Compound, Symmetry, System, Functional, Remark, Result, measured
InAlO3, R3m, -, PET-OMAD-S+D3(BJ) (machine-learned potential), -, volume per atom 10.8 Å³ per atom, -
BGaP2, No. 115, +2% biaxial strain in the (001) plane, LDA, -, calculated bandgap energy 0.49 eV, -
rock-salt magnesium oxide, -, +1.12% shear strain between [001] and [110], PBEsol, -, polycrystalline shear modulus in the Voigt-Reuss-Hill approximation 124.8 GPa; polycrystalline Young's modulus (Hill) 296.2 GPa; total energy per atom referenced to zero strain 0.523 meV per atom; shear component of the stress tensor 1.615 GPa; Poisson's ratio (Hill) 0.186, "unstrained MgO (NaCl type, Fm-3m): Young's modulus = 310 GPa (polycrystal); unstrained MgO (cubic, Fm-3m): shear modulus = 130.3 GPa; unstrained MgO (rock salt, Fm-3m): Poisson's ratio = 0.18 (293 K)"
rock-salt ZnO, Fm-3m, -, PBEsol, -, B0 189 GPa, "bulk modulus = 194 GPa (powder, 300 K, high-pressure X-ray diffraction)"
AlInP2, No. 156, -, PBEsol, -, volume per atom 22.8 Å³ per atom, -
vanadium monoselenide, No. 194, on the lattice of NiSe, PBE, doubtful, lowest optical-branch frequency at the BZ center (negative for an imaginary mode) 217.6 cm-1, -
MgO2Zn, No. 115, +2% biaxial strain in the (100) plane, PBE0@PBE, -, calculated smallest valence-to-conduction band gap at the same k-point 4.288 eV, "MgO2Zn (alloy, P63mc): band gap = 4.5 eV (film)"
rock-salt zirconium nitride, No. 225, at 7.5 GPa, PBEsol, -, λ 0.655; electronic MFP λe (T = 300 K) 6.720 nm, ZrN (Fm-3m) at ambient pressure: electron–phonon coupling constant = 0.67
cubic boron arsenide, -, "+2.25% biaxial strain in the (001) plane, other dimensions held", GFN1-xTB (tight binding), -, calculated smallest valence-to-conduction band gap at the same k-point 3.138 eV, "unstrained BAs (F-43m): smallest direct gap = 4.12 eV (298 K, ellipsometry)"
B2Co3Lu, No. 191, -, PET-OMAD-S (machine-learned potential), -, polycrystalline shear modulus in the Voigt-Reuss-Hill approximation 116.5 GPa; polycrystalline Young's modulus (Hill) 296.8 GPa; elastic constant C11 374.4 GPa; elastic constant C12 109.9 GPa; elastic constant C13 164.0 GPa; elastic constant C33 340.2 GPa, -
beta-silver iodide, No. 186, -, r2SCAN, without LO-TO splitting, highest optical phonon frequency at Γ 116 cm-1, "AgI (P63mc): highest zone-centre phonon = 112 cm⁻¹ (nanostructure, Raman scattering)"
CN2Nb2Ta, No. 156, -, PBEsol, -, a 2.963 Å; unit-cell parameter c 8.551 Å; density 10.39 g cm⁻³; mean nearest-neighbor separation 2.214 Å, -
ZnTe, F-43m, -, PBE+D3(BJ), -, directionally averaged hole effective mass (harmonic mean) 0.185 m_0, hole mass = 0.6 m_e (300 K)
Hf2N4TiZr, No. 119, -, PBEsol, -, elastic constant C33 600.5 GPa; elastic constant C44 132.4 GPa; Poisson's ratio (Hill) 0.246; isotropic aggregate VP 6.988 km/s; vt (polycrystal) 4.057 km/s; θD from elastic constants 601.5 K, -
L1₁-ordered CuPt, -, -, MACE-MPA-0 (machine-learned potential), -, volume per atom 14.0 Å³ per atom, -
body-centered cubic tantalum, -, +2% biaxial strain in the (001) plane, optB88-vdW, -, volume per atom 18.4 Å³ per atom, unstrained Ta (Im-3m): volume = 18.01 Å³/atom (diffraction)